Calculated properties

| Formula | Symmetry | System | Theory | Remark | Highest optical phonon frequency at Γ [cm⁻¹] | lab value |
|---|---|---|---|---|---|---|
| Hf3C2N | P-3m1 | [0001], [1-100] shear strain component = +1.8% | SevenNet-0 (machine-learned potential) | without LO-TO splitting | 592 | - |
| Ga9NAs8 | P31m | (10-10) in-plane biaxial strain of +2.4%, no out-of-plane cell relaxation | DFT (PBEsol) | doubtful: differences from other cells or methods may come from unequal k-meshes, smearings or other settings; without LO-TO splitting | 434 | - |
| NbCu | P63/mmc | - | HISS | without LO-TO splitting | 364 | - |
| MoNi | Pmma | on the lattice of MoPt | HSE06 hybrid DFT | without LO-TO splitting | 162 | - |
| Cs2PbSe2O8 | R-3m | - | MACE-MPA-0 (machine-learned potential) | without LO-TO splitting | 849 | - |
| CaAl2B2O7 | R32 | - | DFT (PBEsol) | without LO-TO splitting | 1272 | - |
| Sc2ZnAl intermetallic | P4/mmm | (110)-plane biaxial strain: +1% | PET-OMAD-S (machine-learned potential) | without LO-TO splitting | 271 | - |
| LuBrI2 | P21/m | (010)-plane biaxial strain: +0.75% | rVV10 | without LO-TO splitting | 156 | - |
| platinum diantimonide | Pnnm | - | DFT (PBEsol) | without LO-TO splitting | 205 | PtSb2 (Pa-3): highest zone-centre phonon = 202 cm⁻¹ (single crystal, 295 K, far-infrared reflectivity) |
| KIrSe2 (potassium iridium selenide) | R-3m | - | DFT (PBEsol) | without LO-TO splitting | 220 | - |
| Ta2NbGa2 intermetallic | P4/mbm | - | r2SCAN meta-GGA | without LO-TO splitting | 306 | - |
| zinc silicon arsenide | R3m | - | HSE12 | without LO-TO splitting | 469 | - |
| ordered Ga0.5Al0.5N | P-4m2 | at 5 GPa | r2SCAN meta-GGA | without LO-TO splitting | 812 | - |
| InMgF3 (indium magnesium fluoride) | Pm-3m | - | PET-MAD-S 1.6 (machine-learned potential) | without LO-TO splitting | 378 | - |
| InGa4AlSb6 (indium gallium aluminum antimonide) | P3m1 | - | PET-MAD-S 1.6 (machine-learned potential) | without LO-TO splitting | 320 | - |
| Tl2Ga2Se3Te | R3m | +1.6% biaxial strain in the (0001) plane | PET-OMat-S+D3(BJ) (machine-learned potential) | without LO-TO splitting | 270 | - |